First-principles data

compound  symmetry  case  functional  remark  result  measured
Y₂Sr₂O₂S₃  #12  -  PBEsol  doubtful  directionally averaged hole effective mass (harmonic mean) 0.698 m0  -
C₆H₁₆O₁₄  #2  pressurized to 1 GPa  r²SCAN+D3(BJ)  -  directionally averaged hole effective mass (harmonic mean) 1.791 m0  -
Li4SnS4  I-42m  -  LDA  doubtful  directionally averaged hole effective mass (harmonic mean) 0.722 m0  -
Ni₂Sc₂O₇  #227  -  PBEsol  -  directionally averaged hole effective mass (harmonic mean) 1.551 m0  -
GeIBr2  C2/m  -  rev-vdW-DF2  doubtful  directionally averaged hole effective mass (harmonic mean) 2.414 m0  -
PtS2  P63mc  on the lattice of PbS2  SCAN  -  directionally averaged hole effective mass (harmonic mean) 1.019 m0  -
CsIH₆  #166  -  MS1  -  directionally averaged hole effective mass (harmonic mean) 0.538 m0  -
SnCdSi₂O₇  #5  -  r²SCAN  -  directionally averaged hole effective mass (harmonic mean) 1.766 m0; optical transition energy (median) 11.66 eV  -
C7H9NO2S  P1  +0.75% biaxial strain in the (100) plane  r²SCAN+D3(BJ)  doubtful  directionally averaged hole effective mass (harmonic mean) 4.631 m0  -
CdSiO3  P21/c  +1% uniaxial strain along [010]  PBEsol+D3  doubtful  directionally averaged hole effective mass (harmonic mean) 3.158 m0  -
ScIn3S6  R-3  +1% biaxial strain in the (10-10) plane  r²SCAN  -  directionally averaged hole effective mass (harmonic mean) 0.888 m0; strain energy E_s 1.627 meV per atom; average of the two in-plane principal stresses (tension taken as positive) 1.229 GPa  -
ordered Zn₀.₂Cd₀.₈Se  #82  -  WC  -  directionally averaged hole effective mass (harmonic mean) 0.142 m0  -
Mo₂W₂Se₃Te₅  #156  (0001)-plane biaxial strain: -4.5%  r²SCAN+rVV10  -  directionally averaged hole effective mass (harmonic mean) 0.554 m0; average of the two in-plane principal stresses (tension taken as positive) -9.674 GPa  -
C11H12FIN4O3  P1  at 1 GPa  r²SCAN+D3(BJ)  -  directionally averaged hole effective mass (harmonic mean) 2.085 m0  -
Zn₂MgCl₆  #12  -  r²SCAN  doubtful  directionally averaged hole effective mass (harmonic mean) 1.518 m0  -
C₄Cl₆Ge₂O₄Ru  #14  pressurized to 3 GPa  rVV10  doubtful  directionally averaged hole effective mass (harmonic mean) 3.535 m0  -
C₄H₅N₃O₂  #1  -  r²SCAN+D3(BJ)  -  directionally averaged hole effective mass (harmonic mean) 1.591 m0  -
O3-lithium chromite  -  -  PBEsol+U  not the ground state  directionally averaged hole effective mass (harmonic mean) 2.855 m0; max. atomic spin moment m_s 2.516 Bohr magnetons  ordered moment = 2.68 μB (for Cr, neutron diffraction)
Zn₃Mg₄O₇  #166  -  r²SCAN  -  directionally averaged hole effective mass (harmonic mean) 1.250 m0  -
ZnScInO₄  #160  (0001)-plane biaxial strain: +2%  optB86b-vdW  doubtful  directionally averaged hole effective mass (harmonic mean) 0.739 m0  -
C₅H₈NO₃PS  #14  pressurized to 1.5 GPa  rVV10  doubtful: two programs disagree under rVV10  directionally averaged hole effective mass (harmonic mean) 4.283 m0  -
Ca₂SrBaAs₂O  #107  -  SCAN  -  directionally averaged hole effective mass (harmonic mean) 0.323 m0  -
cinnabar-type mercuric selenide  -  +3.6% [11-20]/[1-100] shear strain  r²SCAN+rVV10  -  directionally averaged hole effective mass (harmonic mean) 0.797 m0; optical transition energy (median) 3.696 eV; strain energy E_s 1.622 meV per atom; shear stress 0.545 GPa  unstrained HgSe (zinc blende, F-43m): hole mass = 0.78 m_e (single value)
lithium fluorosilicate  #150  at the lattice parameters of Li₂GeF₆  r²SCAN  doubtful: two programs disagree under PBEsol  directionally averaged hole effective mass (harmonic mean) 5.237 m0  -
C₆H₈FNTe₂  #76  -  r²SCAN+D3(BJ)  -  directionally averaged hole effective mass (harmonic mean) 2.077 m0  -
ordered Al₀.₅Ga₀.₅S  #8  at the lattice parameters of AlGaSe₂  rVV10  -  directionally averaged hole effective mass (harmonic mean) 0.714 m0  -
C₁₀H₈Br₂F₂N₂Pd  #2  -  r²SCAN+rVV10  doubtful  directionally averaged hole effective mass (harmonic mean) 3.309 m0  -
Sr4Zr3TiO12  P4/mmm  at 2 GPa  PBEsol  doubtful  directionally averaged hole effective mass (harmonic mean) 1.388 m0  -
Ga₂HgTe₂Se₂  #1  -  LDA  -  directionally averaged hole effective mass (harmonic mean) 0.181 m0  -
palmierite-type Ba3Nb2O8  R-3m  -  MS2  doubtful  directionally averaged hole effective mass (harmonic mean) 3.304 m0  -
ZrAl₄GeS₁₀  #38  (100)-plane biaxial strain: +1%  TASK  -  directionally averaged hole effective mass (harmonic mean) 0.560 m0  -
VCu₃S₃Te  #160  -  PBEsol  -  directionally averaged hole effective mass (harmonic mean) 0.543 m0; isotropic shear modulus μ (Hill approximation) 27.35 GPa; VRH Young's modulus 68.74 GPa; single-crystal elastic constant C11 79.53 GPa; single-crystal elastic constant C12 26.38 GPa  -